La$_2$Si$_3$O$_9$ (P6$_3$/m, no. 176) / DFT-PBE / reciprocal of the direction-averaged inverse hole effective mass: 2.622 m₀
Sr$_2$NiMoS$_6$ (Fm$\bar{3}$m, no. 225) / DFT-PBEsol / formation energy per atom: -0.9 eV per atom
LiHS (Pmc21), -3% uniaxial strain along [010] / DFT-PBEsol / a-axis lattice constant: 6.182 Å / lattice parameter b: 3.747 Å / c: 7.712 Å / ρ: 1.488 g/cc / average nearest-neighbor distance: 1.719 Å / minimum distance from H to its nearest neighbors: 1.359 Å; vs experiment: LiHS (Pmc21): a = 6.149, b = 3.938, c = 7.834 Å (diffraction, on the paper's own axes); unstrained LiHS (P42/mmc): density 1.38 g/cm³
iron diboride (Pnma, no. 62), -2% (010) biaxial strain / DFT-PBEsol / elastic strain energy: 13.21 meV/atom / mean biaxial stress (tension positive): -15.37 GPa
iron arsenic sulfide (P2$_1$/c, no. 14), -2% (100) biaxial strain / DFT-PBEsol / largest As–ligand distance in the first coordination shell: 2.384 Å / out-of-plane strain normal to (100): 0.728 %
NbNO (I41md) / HSE06@PBE / theoretical E$_{gap}$: 2.4 eV; vs experiment: NbNO (P21/c): optical gap 2.1 eV (at an unstated temperature, on a film)
ScLuTi$_2$O$_6$ (P$\bar{3}$m1, no. 164), +0.8% (10$\bar{1}$0) biaxial strain / vdW-DF-C09 / density of states within about 0.2 eV of the Fermi energy: 0.455 states/eV per atom / degree of spin polarisation around E$_F$: 53.02 % / maximum local spin moment: 0.472 μ_B
MnCuB8 (C2/m), at 1.5 GPa / DFT-PBEsol / largest Cu–ligand distance in the first coordination shell: 2.335 Å / ΔV/V: -0.669 %
ZnCd3Se2Te2 (P3m1) / SevenNet-0 (machine-learned potential) / min. optical phonon freq. at Γ (imag. as negative): 23.80 cm-1
Pb$_2$TiSnO$_6$ (P4/mmm, no. 123) / hybrid DFT (HSE06) / theoretical smallest valence-to-conduction band gap at the same k-point: 3.075 eV
W2MoSi6 (C222), -1% uniaxial strain along [001] / DFT-PBEsol (remark: without LO-TO splitting) / highest-frequency Γ mode without LO–TO splitting: 434 cm-1
GeBi$_2$Ga$_2$Te$_7$ (P3m1, no. 156), pressure: 1.5 GPa / DFT (LDA) / theoretical E$_{gap}$: 0.0 eV